{"formula": "ordered In0.5Sc0.5N", "sg": "No. 115", "case": "(001) biaxial strain, ε = +1%", "xc": "PBE0", "calculated smallest direct gap [eV]": 3.696}
{"formula": "CuAu-ordered In0.5Ga0.5P", "sg": "No. 115", "case": "(001) biaxial strain, ε = -2%", "xc": "HSE06@PBE", "calculated smallest direct gap [eV]": 1.578, "experimental value": "unstrained In0.5Ga0.5P (alloy, F-43m): band gap = 1.9 eV (295 K)"}
{"formula": "ordered Cd0.5Zn0.5S", "sg": "No. 156", "case": "ε_[1-100] = -3.6%, uniaxial", "xc": "PBEsol+U", "calculated smallest direct gap [eV]": 1.376}
{"formula": "GaN", "sg": "No. 194", "xc": "GLLB-SC", "calculated smallest direct gap [eV]": 3.039, "experimental value": "GaN (wurtzite, P63mc): band gap = 3.4 eV (optical)"}
{"formula": "ordered Ca3AsCl1.5Br1.5", "sg": "No. 47", "xc": "GGA-PBEsol", "calculated smallest direct gap [eV]": 1.524}
{"formula": "ZrMoS4", "sg": "P-6m2", "case": "-0.8% biaxial strain in the (0001) plane", "xc": "GFN1-xTB (tight binding)", "remark": "doubtful: it relaxed to a cell whose proportions differ from the given one's by over 8%", "calculated smallest direct gap [eV]": 0.803}
{"formula": "MnSnO3", "sg": "No. 148", "case": "cell parameters taken from MnGeO3", "xc": "HSE03", "calculated smallest direct gap [eV]": 2.316, "largest atomic spin magnetic moment [μ_B]": 4.508}
{"formula": "K2SbNbO6", "sg": "No. 123", "case": "under biaxial strain of -2.4% in the (001) plane, other dimensions fixed", "xc": "GGA-PBEsol", "calculated smallest direct gap [eV]": 1.880}
{"formula": "marcasite-type FeSe2", "sg": "Pnnm", "case": "+2% biaxial strain in the (010) plane", "xc": "B3LYP", "calculated smallest direct gap [eV]": 2.393}
{"formula": "NbW2ReS8", "sg": "No. 25", "case": "ε_[001] = +1.6%, uniaxial", "xc": "GW (G₀W₀@PBE)", "calculated smallest direct gap [eV]": 1.751}
{"formula": "MgI2O6", "sg": "P21", "case": "+4.5% shear strain between [010] and [001]", "xc": "LDA", "calculated smallest direct gap [eV]": 3.219}
{"formula": "8H-SiC", "sg": "No. 186", "case": "ε_[1-100] = +1.6%, uniaxial", "xc": "GGA-PBE", "calculated smallest direct gap [eV]": 2.803, "experimental value": "unstrained SiC (cubic, F-43m): smallest direct gap = 6.0 eV (300 K)"}
{"formula": "ordered Ga0.5Al0.5N", "sg": "No. 123", "xc": "GGA-PBEsol", "calculated smallest direct gap [eV]": 2.201}
{"formula": "KLiTa2O6", "sg": "R3", "case": "-2.4% biaxial strain in the (0001) plane", "xc": "HSE06@PBE", "calculated smallest direct gap [eV]": 4.799}
{"formula": "Ca2TiSnO6", "sg": "No. 123", "xc": "GLLB-SC", "calculated smallest direct gap [eV]": 4.525}
{"formula": "Pb2SnTiO6", "sg": "No. 99", "case": "ε_[110] = -1.2%, uniaxial", "xc": "GGA-PBE", "calculated smallest direct gap [eV]": 2.012}
{"formula": "Sn3SSe5", "case": "sheet", "xc": "HSE", "calculated smallest direct gap [eV]": 1.880}
{"formula": "wolframite-type InVO4", "sg": "No. 13", "xc": "PBE0", "calculated smallest direct gap [eV]": 3.716}
{"formula": "CuPt-ordered Ga0.5Al0.5As", "sg": "No. 160", "case": "under biaxial strain of +2% in the (0001) plane, other dimensions fixed", "xc": "HSE06@PBE", "calculated smallest direct gap [eV]": 0.938}
{"formula": "Li2WO4", "sg": "No. 227", "case": "(001) biaxial strain, ε = +1.2%", "xc": "optB88-vdW", "calculated smallest direct gap [eV]": 4.482}
{"formula": "Ba2MgMoO6", "sg": "Fm-3m", "xc": "HSE", "calculated smallest direct gap [eV]": 3.467, "experimental value": "band gap = 2.7 eV (powder, diffuse reflectance)"}
{"formula": "PbTiO2S", "sg": "No. 25", "case": "pressurized to 9 GPa", "xc": "HSE", "calculated smallest direct gap [eV]": 0.861}
{"formula": "ordered Si0.5Ge0.5", "sg": "No. 6", "case": "ε_[001] = -3%, uniaxial", "xc": "GGA-PBEsol", "remark": "doubtful: the gap is so narrow that the bands may be crossed or inverted", "calculated smallest direct gap [eV]": 0.192}
{"formula": "Sr2ZrSnO6", "sg": "No. 38", "xc": "GGA-PBE", "calculated smallest direct gap [eV]": 3.696}
{"formula": "SnSi2O6", "sg": "No. 5", "xc": "GW (G₀W₀@PBE)", "calculated smallest direct gap [eV]": 6.335}
{"formula": "Sc2GaN3", "sg": "No. 139", "xc": "HSE", "calculated smallest direct gap [eV]": 1.554}
{"formula": "CsSi", "sg": "No. 142", "xc": "HSE06@PBE", "calculated smallest direct gap [eV]": 1.631}
{"formula": "ordered W0.5Mo0.5Te2", "case": "sheet, uniaxial Δa/a_0 = +3%, with a the shortest lattice vector", "xc": "HSE03", "remark": "doubtful: the k-points may have missed a band edge, or a crossing of bands", "calculated smallest direct gap [eV]": 1.257}
{"formula": "ordered Ga0.75Al0.25As", "sg": "No. 25", "case": "(100) biaxial strain, ε = -2%", "xc": "HSE06@PBE", "calculated smallest direct gap [eV]": 1.623, "experimental value": "Ga0.75Al0.25As (alloy, F-43m): band gap = 1.81 eV (film, 300 K, direct, reflectivity)"}
{"formula": "HfZr3O8", "sg": "Pmm2", "case": "+2% biaxial strain in the (010) plane", "xc": "GLLB-SC", "calculated smallest direct gap [eV]": 7.280}
{"formula": "Cs2TlBiBr6", "sg": "No. 225", "xc": "HSE06@PBE", "calculated smallest direct gap [eV]": 2.246}
{"formula": "ordered Ge1.5Si1.5N4", "sg": "No. 44", "case": "(001) biaxial strain, ε = +3%", "xc": "HSE06@PBE", "calculated smallest direct gap [eV]": 3.152}